With r2SCAN+U, we obtain for Ba3CuTa2O9 (C2/m) a volume of 13.8 Å³/atom.
Calculations on TaVMo2B4 (Amm2) with r²SCAN yield a volume of 10.2 Å³/atom.
With r²SCAN, we obtain for Ni5Rh6Pt (Cmmm) a volume of 12.8 Å³/atom.
With r²SCAN, we obtain for GaCu3Hf2 (Fmmm, No. 69) a volume of 15.5 Å³/atom.
With r2SCAN+U+rVV10, we obtain for VFr2I5 (Fmm2, No. 42) a volume of 48.3 Å³/atom.
Calculations on PbSr5Br12 (C2/m, No. 12) with r2SCAN+rVV10 yield a volume of 36.1 Å³/atom.
With r²SCAN, we obtain for ordered Sr0.5Ca0.5Au5 (Pmmm, No. 47) a volume of 21.0 Å³/atom.
Experimentally, C7H6N2 (P21) has a volume of 9.55 Å³/atom (110 K, diffraction). Calculations on C7H6N2 (P21, No. 4) with r2SCAN+rVV10 yield a volume of 9.2 Å³/atom.